Calculated properties

According to DFT-r2SCAN, TaNbO5 (P2/m) (-0.5% biaxial strain in the (100) plane) has a volume of 12.3 Å³/atom. According to DFT (LDA), BaTiO3 (Amm2) (-1.2% biaxial strain in the (001) plane) has a calculated smallest direct gap of 2.370 eV. Measurements on unstrained BaTiO3 (tetragonal, P4mm) find a smallest direct gap of 3.05 eV (single crystal, 298 K, from k^2 extrapolation, optical absorption edge). At the SevenNet-l3i5 (machine-learned potential) level, TiNbC2 (P4/mmm) (+3% biaxial strain in the (001) plane) shows an energy relative to the unstrained cell of 39.19 meV/atom and a mean in-plane stress, positive in tension of 18.08 GPa. According to revPBE, Mn3Ga (Pm-3n) (+1% uniaxial strain along [111]) (remark: doubtful) has an energy relative to the unstrained cell of 0.522 meV/atom and a uniaxial stress, positive in tension of 1.576 GPa. At the DFT-r2SCAN level, chromium difluoride (P2_1/c) (+1.5% uniaxial strain along [100]) shows a mean electron mass of 2.49 m_e. At the DFT-PBEsol level, NaCl-type caesium iodide (-3% biaxial strain in the (001) plane) shows an energy relative to the unstrained cell of 10.13 meV/atom and a mean in-plane stress, positive in tension of -1.041 GPa. At the SevenNet-0 (machine-learned potential) level, RuNi3Si4 (Pm) shows a bulk modulus of 167 GPa. According to PBE+U, KBe3CoF9 (P-6c2) has a volume of 13.5 Å³/atom. According to WC, a 2D sheet of Pb2SSe (-0.75% biaxial strain in its plane) has a calculated band gap of 1.18 eV. According to SCAN, BaMn2Bi2 (I4/mmm) (on the lattice of BaMn2Sb2) has a net moment of 1.65 μB/atom. At the PW91 level, K2Sn2AsSb (P3m1) (remark: doubtful: the gap is so narrow that the bands may be inverted) shows a mean electron mass of 0.60 m_e. According to AM05, Ti2HgN2 (P4mm) (at 5 GPa) has a density of states within about 0.2 eV of the Fermi level of 0.405 states/eV per atom. At the DFT-r2SCAN level, CeHgSn (P6_3mc) shows a density of states within about 0.2 eV of the Fermi level of 1.754 states/eV per atom, a spin polarisation near the Fermi level of 66.91 % and a largest spin moment on one atom of 1.130 μB. At the PET-OMat-S (machine-learned potential) level, ZrMo2O8 (C2/c) (-1.5% biaxial strain in the (010) plane) shows a volume of 13.5 Å³/atom. Measurements on unstrained ZrMo2O8 (C2/c) find a volume of 13.00 Å³/atom (diffraction). At the DFT-r2SCAN level, PbSrSn2O6 (I-42m) shows a volume of 13.4 Å³/atom. At the DFT-PBEsol level, Heusler Ni2MnSn (Fm-3m) (+1.6% biaxial strain in the (111) plane, other dimensions held) shows a mean distance to the nearest neighbour of 2.575 Å, a shortest distance from Sn to its first shell of neighbours of 2.591 Å and a longest distance from Sn to its first shell of neighbours of 2.614 Å.